Calculated properties

Compound; Symmetry; System; observed; Method; Result
cubic perovskite potassium trifluorozincate; -; external pressure of 6 GPa; "KZnF3 (Pm-3m) at ambient pressure: a = 4.055 Å; KZnF3 (perovskite, Pm-3m) at ambient pressure: density 4.02 g/cm³"; r2SCAN meta-GGA; "lattice constant a 3.971 Å; density 4.282 g/cm³; mean distance to the nearest neighbour 2.150 Å; shortest distance from F to its first shell of neighbours 1.986 Å; longest distance from F to its first shell of neighbours 1.986 Å; change in volume -5.740 %"
zinc-blende indium(III) antimonide; F-43m, No. 216; -; a = 6.48 Å (cubic), density 5.7751 g/cm³ (zincblende, 300 K); DFT (PBEsol); "lattice constant a 6.522 Å; density 5.665 g/cm³; mean distance to the nearest neighbour 2.824 Å; mean distance from Sb to its 4 nearest neighbours 2.824 Å"
B19 IrW; -; -; a = 4.452, b = 2.76, c = 4.811 Å (diffraction, on the paper's own axes); DFT (PBEsol); "lattice constant a 4.445 Å; lattice constant b 2.759 Å; lattice constant c 4.810 Å; density 21.17 g/cm³; mean distance to the nearest neighbour 2.714 Å"
orthorhombic BaCl2; Pnma; -; a = 7.878, b = 4.736, c = 9.436 Å (polycrystal, 295 K, X-ray diffraction, on the paper's own axes), density 3.92 g/cm³; DFT (PBEsol); "lattice constant a 7.781 Å; lattice constant b 4.686 Å; lattice constant c 9.360 Å; density 4.053 g/cm³; mean distance to the nearest neighbour 3.088 Å"
hexagonal Al3Ir; P6_3/mmc, No. 194; -; c = 7.756 Å (Na3As type); r2SCAN meta-GGA; "lattice constant a 4.270 Å; lattice constant c 7.746 Å; density 7.418 g/cm³; mean distance to the nearest neighbour 2.509 Å; shortest distance from Al to its first shell of neighbours 2.465 Å; longest distance from Al to its first shell of neighbours 2.796 Å"
rutile-type rhodium dioxide; -; external pressure of 6 GPa; RhO2 (P42/mnm) at ambient pressure: a = 4.486, c = 3.088 Å (powder), density 7.2 g/cm³; DFT (PBEsol); "lattice constant a 4.427 Å; lattice constant c 3.066 Å; density 7.455 g/cm³; mean distance to the nearest neighbour 1.923 Å; shortest distance from Rh to its first shell of neighbours 1.923 Å; longest distance from Rh to its first shell of neighbours 1.952 Å"
tetragonal AlGa2NAs2; I-4m2, No. 119; (001) in-plane biaxial strain of -1%; -; DFT (PBEsol); "lattice constant a 3.706 Å; lattice constant c 15.92 Å; density 5.017 g/cm³; mean distance to the nearest neighbour 2.238 Å; shortest distance from Al to its first shell of neighbours 2.392 Å; longest distance from Al to its first shell of neighbours 2.392 Å"
cubic ZnLa; Pm-3m, No. 221; -; a = 3.75 Å (B2 (CsCl type)); DFT (PBEsol); "lattice constant a 3.689 Å; density 6.755 g/cm³; mean distance to the nearest neighbour 3.195 Å; shortest distance from Zn to its first shell of neighbours 3.195 Å; longest distance from Zn to its first shell of neighbours 3.195 Å"
α-Sn; Fd-3m; -; a = 6.489 Å (298 K, semiconducting form), density 5765 kg/m³ (α-Sn, 274 K); r2SCAN meta-GGA; "lattice constant a 6.566 Å; density 5.570 g/cm³; mean distance to the nearest neighbour 2.843 Å; shortest distance from Sn to its first shell of neighbours 2.843 Å; longest distance from Sn to its first shell of neighbours 2.843 Å"
D022 tantalum trialuminide; -; -; a = 3.84 Å (tI8), density 7.02 g/cm³ (given as specific gravity); DFT (PBEsol); "lattice constant a 3.831 Å; lattice constant c 8.502 Å; density 6.971 g/cm³; mean distance to the nearest neighbour 2.709 Å; mean distance from Ta to its 12 nearest neighbours 2.810 Å"
zinc-blende CdS; F-43m; -; a = 5.825 Å (cubic, 300 K), density 4.82 g/cm³ (cubic); DFT (PBEsol); "lattice constant a 5.835 Å; density 4.831 g/cm³; mean distance to the nearest neighbour 2.526 Å"
YAg; Pm-3m; -; a = 3.61 Å (diffraction); DFT (PBEsol); "lattice constant a 3.581 Å; density 7.112 g/cm³; mean distance to the nearest neighbour 3.102 Å; mean distance from Ag to its 8 nearest neighbours 3.102 Å"
trigonal SnPb2STe2; P-3m1, No. 164; -; -; DFT (PBEsol); "lattice constant a 4.393 Å; lattice constant c 10.74 Å; density 7.586 g/cm³; mean distance to the nearest neighbour 3.057 Å"
delafossite copper indium oxide; R-3m, No. 166; -; a = 3.292, c = 17.388 Å (diffraction); DFT (PBEsol); "lattice constant a 3.310 Å; lattice constant c 17.31 Å; density 6.380 g/cm³; mean distance to the nearest neighbour 1.915 Å"
hexagonal beryllium; P6_3/mmc, No. 194; uniaxial strain ε = -2.4% along [0001]; "unstrained Be (P63/mmc): density 1850 kg/m³, or 1.85 g/cm³ (at STP); unstrained Be (hcp, P63/mmc): a = 2.286, c = 3.589 Å (single crystal, 300 K, single-crystal energy-dispersive XRD)"; DFT (PBEsol); "lattice constant a 2.256 Å; lattice constant c 3.479 Å; density 1.952 g/cm³; mean distance to the nearest neighbour 2.173 Å; shortest distance from Be to its first shell of neighbours 2.173 Å; longest distance from Be to its first shell of neighbours 2.256 Å"
cubic ZnCu2Zr; Fm-3m, No. 225; -; a = 6.18 Å (diffraction); DFT (PBEsol); "lattice constant a 6.128 Å; density 8.187 g/cm³; mean distance to the nearest neighbour 2.654 Å"
fcc rhenium; -; -; Re (P63/mmc): density 21.02 g/cm³ (at STP); DFT (PBEsol); "lattice constant a 3.880 Å; density 21.17 g/cm³; mean distance to the nearest neighbour 2.744 Å"
zinc-blende GaAs; F-43m; -; a = 5.65 Å (unstrained), density 5.3 g/cm³ (cubic, single crystal); DFT (PBEsol); "lattice constant a 5.662 Å; density 5.294 g/cm³; mean distance to the nearest neighbour 2.452 Å; mean distance from As to its 4 nearest neighbours 2.452 Å"
NaIn; Fd-3m; -; a = 7.297 Å (B32 (NaTl type)), density 4.7 g/cm³ (B32); DFT (PBEsol); "lattice constant a 7.312 Å; density 4.683 g/cm³; mean distance to the nearest neighbour 3.166 Å; shortest distance from In to its first shell of neighbours 3.166 Å; longest distance from In to its first shell of neighbours 3.166 Å"
tetragonal VTi2C3; I4/mmm, No. 139; -; -; DFT (PBEsol); "lattice constant a 2.996 Å; lattice constant c 12.67 Å; density 5.335 g/cm³; mean distance to the nearest neighbour 2.086 Å"
rhombohedral ordered Sc0.5Al0.5N; R-3m, No. 166; (0001) in-plane biaxial strain of +1.6%; -; DFT (PBEsol); "lattice constant a 3.082 Å; lattice constant c 14.61 Å; density 4.144 g/cm³; mean distance to the nearest neighbour 2.132 Å; shortest distance from Sc to its first shell of neighbours 2.208 Å; longest distance from Sc to its first shell of neighbours 2.208 Å"
Ni2Ga3; P-3m1; -1% biaxial strain in the (0001) plane; unstrained Ni2Ga3 (D5_13, P-3m1): a = 4.05, c = 4.89 Å; DFT (PBEsol); "lattice constant a 3.964 Å; lattice constant c 4.886 Å; density 8.157 g/cm³; mean distance to the nearest neighbour 2.408 Å; shortest distance from Ga to its first shell of neighbours 2.393 Å; longest distance from Ga to its first shell of neighbours 2.885 Å"
defect chalcopyrite mercury thiogallate; I-4, No. 82; -; a = 5.507, c = 10.23 Å (defect chalcopyrite, 298 K), density 5 g/cm³ (defect chalcopyrite); DFT (PBEsol); "lattice constant a 5.511 Å; lattice constant c 10.23 Å; density 5.005 g/cm³; mean distance to the nearest neighbour 2.322 Å; mean distance from Ga to its 4 nearest neighbours 2.287 Å"
β1-AlCu3; -; external pressure of 15 GPa; AlCu3 (Fe3Al type (D0_3), Fm-3m) at ambient pressure: a = 5.832 Å; r2SCAN meta-GGA; "lattice constant a 5.626 Å; density 8.119 g/cm³; mean distance to the nearest neighbour 2.436 Å; shortest distance from Al to its first shell of neighbours 2.436 Å; longest distance from Al to its first shell of neighbours 2.436 Å; change in volume -7.867 %"
defect chalcopyrite cadmium gallium telluride; -; -; a = 6.093, c = 11.81 Å (defect chalcopyrite, 298 K), density 5.77 g/cm³ (defect chalcopyrite); DFT (PBEsol); "lattice constant a 6.103 Å; lattice constant c 11.79 Å; density 5.763 g/cm³; mean distance to the nearest neighbour 2.659 Å"
macedonite (PTO); -; external pressure of 12 GPa; "PbTiO3 (tetragonal perovskite, P4mm) at ambient pressure: a = 3.903, c = 4.144 Å (298 K); PbTiO3 (tetragonal, P4mm) at ambient pressure: density 7.94 g/cm³ (calculated from crystal structure)"; DFT (PBEsol); "lattice constant a 3.841 Å; density 8.785 g/cm³; mean distance to the nearest neighbour 2.021 Å; shortest distance from Pb to its first shell of neighbours 2.583 Å; longest distance from Pb to its first shell of neighbours 2.721 Å"
trigonal AlBaSiH; P3m1, No. 156; -; a = 4.309 Å (powder); DFT (PBEsol); "lattice constant a 4.299 Å; lattice constant c 5.086 Å; density 3.945 g/cm³; mean distance to the nearest neighbour 2.140 Å; mean distance from Ba to its 3 nearest neighbours 2.558 Å"
tetragonal Zn2MgO3; I4/mmm, No. 139; uniaxial strain ε = -1.5% along [001]; -; DFT (PBEsol); "lattice constant a 3.025 Å; lattice constant c 12.54 Å; density 5.880 g/cm³; mean distance to the nearest neighbour 2.086 Å; shortest distance from O to its first shell of neighbours 2.079 Å; longest distance from O to its first shell of neighbours 2.139 Å"
InBN2; P-4m2; -1% biaxial strain in the (001) plane; -; DFT (PBEsol); "lattice constant a 2.890 Å; lattice constant c 4.687 Å; density 6.519 g/cm³; mean distance to the nearest neighbour 1.768 Å; shortest distance from In to its first shell of neighbours 2.111 Å; longest distance from In to its first shell of neighbours 2.111 Å"
zinc-blende cadmium telluride; F-43m, No. 216; (111) in-plane biaxial strain of +1.5%; "unstrained CdTe (cubic, F-43m): density 5.86 g/cm³; unstrained CdTe (zincblende, F-43m): a = 6.481 Å (298 K)"; DFT (PBEsol); "lattice constant a 6.509 Å; density 5.784 g/cm³; mean distance to the nearest neighbour 2.807 Å; shortest distance from Te to its first shell of neighbours 2.807 Å; longest distance from Te to its first shell of neighbours 2.822 Å; strain normal to the (111) plane -1.216 %"
In2GaP2As; I-4m2; -; -; DFT (PBEsol); "lattice constant a 4.090 Å; lattice constant c 17.51 Å; density 4.948 g/cm³; mean distance to the nearest neighbour 2.483 Å"
magnesite (magnesium carbonate); -; (0001) in-plane biaxial strain of -0.5%; "unstrained MgCO3 (R-3c): density 2958 kg/m³ (293 K); unstrained MgCO3 (calcite structure, R-3c): a = 4.636, c = 15.017 Å (powder, 300 K, energy-dispersive XRD)"; DFT (PBEsol); "lattice constant a 4.625 Å; lattice constant c 14.95 Å; density 3.034 g/cm³; mean distance to the nearest neighbour 1.452 Å; shortest distance from C to its first shell of neighbours 1.292 Å; longest distance from C to its first shell of neighbours 1.292 Å"